Simulation summary

ScMnSi, (100) slab, film thickness ~8 Å, plane indexed on the ordered lattice, Fe replacing the outermost Mn atoms by rVV10 → magnetization M 0.61 μB/atom
Ir2NiO6 (#136), (001)-oriented surface, slab thickness = 4.6 Å by r2SCAN meta-GGA (remark: doubtful) → magnetization M 0.22 μB/atom
FeNb2S6 (#12) by r2SCAN meta-GGA → magnetization M 0.27 μB/atom
RuCo2GeSi2 (P4mm), (110) surface, 4.1 Å film by HSE06 hybrid DFT → magnetization M 0.38 μB/atom
Ti3RuZn2, (101) slab, thickness ≈ 9 Å, indexed as {310} in the underlying cubic cell, Hf substituted for the outermost Ti by WC → magnetization M 0.08 μB/atom
Nb2Co7 (#12), (001)-oriented surface, slab thickness = 17.5 Å by r2SCAN meta-GGA (remark: doubtful) → magnetization M 1.07 μB/atom
Fe5Pt2PdNi2 (#47), (110)-oriented surface, slab thickness = 4.3 Å by HSE06 hybrid DFT (remark: doubtful: the cells may be in different spin or electronic states, so their differences needn't come from the stated change) → magnetization M 1.92 μB/atom
MnGaSn, (001) slab, thickness ≈ 12 Å, In substituted for the outermost Sn by TASK → magnetization M 1.23 μB/atom
Na2Li2NpO5 (Cm), (010) surface, 4.5 Å film by HSE06 hybrid DFT → magnetization M 0.10 μB/atom
Rb2CrCl4 (rubidium tetrachlorochromate(II)) (#139), (100)-oriented surface, slab thickness = 9.9 Å by vdW-DF-cx → magnetization M 0.57 μB/atom
LaY2Mn4Sn4 (#71) by HSEsol → magnetization M 1.50 μB/atom
VRuCoGa (P4mm) by TM → magnetization M 0.28 μB/atom [experiment: VRuCoGa (alloy, Pm-3m): saturation moment per atom = 0.21 μB (5 K, VSM magnetisation isotherm up to 40 kOe)]
VNbO4 (#12), (001)-oriented surface, slab thickness = 18.7 Å by GAM → magnetization M 0.33 μB/atom
Ru3Co3Ni2Al4 (#10), (100)-oriented surface, slab thickness = 12.1 Å by r2SCAN meta-GGA → magnetization M 0.44 μB/atom
CdCoOS, (100) film, about 11 Å thick (on the ordered crystal's own axes), with Pb for the outermost Cd by HSE06 hybrid DFT (remark: doubtful: the cells may differ in a second way, such as a distortion that only some of them made, so their differences needn't come from the stated change) → magnetization M 0.58 μB/atom
Ti2WCo (Cmmm) by r2SCAN meta-GGA → magnetization M 0.08 μB/atom
TiMnSb (Pnma), (010) surface, 3.8 Å film by r2SCAN meta-GGA (remark: doubtful) → magnetization M 0.67 μB/atom
CrCo5, (100) slab, thickness ≈ 7 Å, indexed as {110} in the underlying cubic cell, Rh substituted for the outermost Co by DFT-LDA (remark: doubtful) → magnetization M 0.40 μB/atom
ZrMnGe (#62), (010)-oriented surface, slab thickness = 5.6 Å by vdW-DF-C09 → magnetization M 0.74 μB/atom
SrFe2O6 (P-31m) by DFT (PBEsol) → magnetization M 0.67 μB/atom
BaFeSi3 (I4mm), (100) surface, 12.7 Å film by HISS → magnetization M 0.47 μB/atom
Ta2W9Mo, (10-10) film, about 8 Å thick ({211} on the underlying cubic axes), with Co for the outermost W by HSE12s → magnetization M 0.48 μB/atom
Nb2Cu, (001) film, about 9 Å thick, with Cr for the outermost Nb by HISS → magnetization M 0.79 μB/atom
MnAu8Cu2 (#12), (110)-oriented surface, slab thickness = 7.7 Å by DFT (PBEsol) → magnetization M 0.39 μB/atom
Mn2Pt6Ni (#69) by r2SCAN meta-GGA (remark: not the ground state) → magnetization M 1.12 μB/atom
VOF (vanadium(III) oxyfluoride) (#92), (001)-oriented surface, slab thickness = 6.1 Å by r2SCAN meta-GGA → magnetization M 0.67 μB/atom
FeAl (Imma), (110) surface, 9.6 Å film by DFT-LDA → magnetization M 0.94 μB/atom
Fe5Pt4Pd (#123), (101)-oriented surface, slab thickness = 10.6 Å by DFT (PBEsol) → magnetization M 1.67 μB/atom
Co3Pt4Cu (#123), (110)-oriented surface, slab thickness = 3.8 Å by HISS (remark: doubtful: the cells may be in different spin or electronic states, so their differences needn't come from the stated change) → magnetization M 1.10 μB/atom
Mn4Al3, (001) slab, thickness ≈ 10 Å, indexed as {100} in the underlying cubic cell, Ga substituted for the outermost Al by DFT (PBEsol) → magnetization M 0.31 μB/atom
LaFeO3 (lanthanum ferrite) (#167), (11-20)-oriented surface, slab thickness = 5.4 Å by HSE06 hybrid DFT → magnetization M 1.00 μB/atom
SrCo2Ga2 (P4/nmm), (100) surface, 4.2 Å film by HISS → magnetization M 0.62 μB/atom